First-principles data

We ran SCAN on ZrNbV₂N₄ (P4/mmm) and found that its calculated bandgap energy is 0.00 eV. When CS₂ (P4₂/mnm) (+2.25% (001) biaxial strain) is calculated with HSE06+D3, the calculated bandgap energy is 4.16 eV. When ordered LaTa₀.₅Nb₀.₅O₄ (Pnc2) (under 12 GPa pressure) is calculated with r2SCAN meta-GGA, the calculated bandgap energy is 4.76 eV. When MnNiGe (P6₃/mmc) is calculated with HISS, the calculated bandgap energy is 0.00 eV. We ran HSE06 hybrid DFT on BaCu₂SiSe₄ (I222) (+0.8% [100] uniaxial strain) and found that its calculated bandgap energy is 1.73 eV. In the lab, unstrained BaCu2SiSe4 (P3221) shows a band gap of 2.62 eV (powder). We ran DFT (PBEsol) on Pd₃Sn₇ (Im-3m) and found that its calculated bandgap energy is 0.00 eV. When AgCu2In5 (Cm) (-1.6% biaxial strain in the (001) plane) is calculated with HSE12, the calculated bandgap energy is 0.00 eV. We ran DFT (PBEsol) on LiCN (Pnma) (+1.2% shear, axes [001] and [010]) and found that its calculated bandgap energy is 5.50 eV. When ordered In₀.₈Al₀.₂P₀.₈As₀.₂ (R3m) (-1% (11-20) biaxial strain) is calculated with r2SCAN meta-GGA, the calculated bandgap energy is 1.01 eV. We ran mBJ on K₄Cd₄As₂BiSb (I4mm) (-3.6% (110) biaxial strain) and found that its calculated bandgap energy is 0.61 eV. When HfPdNiAl (P-6m2) is calculated with r2SCAN meta-GGA, the calculated bandgap energy is 0.00 eV. We ran DFT-LDA on HgSe₂ (Fm-3m) and found that its calculated bandgap energy is 0.00 eV.